DFT results

Calculations on In₃Ga₂Al₃P₃N₅ (No. 8) with PET-OMat-S (machine-learned potential) yield a volume per atom of 16.1 Å^3/atom.

Calculations on CdZnSeTe (R3m) with PET-OMat-S (machine-learned potential) yield a volume per atom of 29.8 Å^3/atom.

With PET-OMat-S (machine-learned potential), we obtain for Ni₂GaAs (No. 26) a volume per atom of 13.8 Å^3/atom.

With r2SCAN, we obtain for SnPbGe₂ (No. 6) a volume per atom of 30.1 Å^3/atom.

With r²SCAN+D3(BJ), we obtain for Sn2SSe3 (Pc) a volume per atom of 25.5 Å^3/atom.

Calculations on InGaPAs (R3m) with PBE yield a volume per atom of 25.1 Å^3/atom.

Calculations on AlIn₂Ga₃As₆ (No. 157) with PET-OMAD-S+D3(BJ) (machine-learned potential) yield a volume per atom of 23.7 Å^3/atom.

Calculations on B-phase VO₂ with PET-OMat-S (machine-learned potential) yield a volume per atom of 12.0 Å^3/atom. In experiments on it, the volume is 11.42 Å³/atom (diffraction).

Calculations on NiAl₅ (No. 10) with PBEsol yield a volume per atom of 14.6 Å^3/atom.

Calculations on Zn₅SeTe₄ (No. 160) with SevenNet-0 (machine-learned potential) yield a volume per atom of 28.4 Å^3/atom.

With MACE-MPA-0+D3(BJ) (machine-learned potential), we obtain for Hf₂ZrS₂Se₄ (No. 8) a volume per atom of 23.3 Å^3/atom.

With MACE-MPA-0 (machine-learned potential), we obtain for Co₂PtNi₄ (No. 12) a volume per atom of 11.9 Å^3/atom.

With LDA, we obtain for PbSnSTe (No. 123) a volume per atom of 28.1 Å^3/atom.

Calculations on InGaSe₂ (No. 164) with r²SCAN+D3(BJ) yield a volume per atom of 27.0 Å^3/atom.

With PET-MAD-S 1.6 (machine-learned potential), we obtain for antifluorite Na₂Se a volume per atom of 25.9 Å^3/atom. Experiment gives it a volume of 26.31 Å³/atom (diffraction).

With PBEsol, we obtain for InSe (No. 58) a volume per atom of 25.5 Å^3/atom.

Calculations on Cr₂CO (No. 187) with PBE (remark: doubtful) yield a volume per atom of 8.5 Å^3/atom.

With PET-MAD-S 1.6 (machine-learned potential), we obtain for Pt₁₀AuAlAsP (No. 25) a volume per atom of 15.7 Å^3/atom.

Calculations on Co₂CrFe₃O₈ (No. 166) with SevenNet-0 (machine-learned potential) (remark: not the ground state) yield a volume per atom of 11.1 Å^3/atom.

With PET-OMAD-S (machine-learned potential), we obtain for α-Sn a volume per atom of 34.8 Å^3/atom. Experimentally, Sn (Fd-3m) has a volume of 34.19 Å³/atom (diffraction).

With r2SCAN, we obtain for Rb₄F₂BrCl (No. 83) a volume per atom of 28.8 Å^3/atom.

With PBEsol, we obtain for Fe (No. 225) (remark: doubtful) a volume per atom of 9.8 Å^3/atom. Experiment gives Fe (Im-3m) a volume of 11.84 Å³/atom (diffraction).

Calculations on LaSeBr (Pnma) with PET-MAD-S 1.6 (machine-learned potential) yield a volume per atom of 28.0 Å^3/atom.

With PBEsol, we obtain for Al₃Co (No. 221) a volume per atom of 13.3 Å^3/atom.

Calculations on CeIr₃ (No. 166) with PBEsol yield a volume per atom of 17.4 Å^3/atom. In experiments on CeIr3 (R-3m), the volume is 17.65 Å³/atom (diffraction).

Calculations on hcp Tc (No. 194) with PBEsol yield a volume per atom of 14.0 Å^3/atom. Experimentally, it has a volume of 14.30 Å³/atom (diffraction).

With vdW-DF-C09, we obtain for YHfNi₄ (No. 216) a volume per atom of 13.9 Å^3/atom.

Calculations on TiSn₃Si₄S₁₆ (No. 119) with PBE+D3(BJ) yield a volume per atom of 22.6 Å^3/atom.

Calculations on Al3InP4 (P-43m) with SevenNet-0 (machine-learned potential) yield a volume per atom of 22.1 Å^3/atom.

Calculations on Ag₃Cl₂F (No. 139) with PET-MAD-S 1.6 (machine-learned potential) yield a volume per atom of 19.4 Å^3/atom.

Calculations on rock-salt VC (No. 225) with PBE yield a volume per atom of 9.0 Å^3/atom. Experimentally, it has a volume of 9.14 Å³/atom (diffraction).

With PBEsol, we obtain for FeCo5 (P-6m2) a volume per atom of 10.5 Å^3/atom.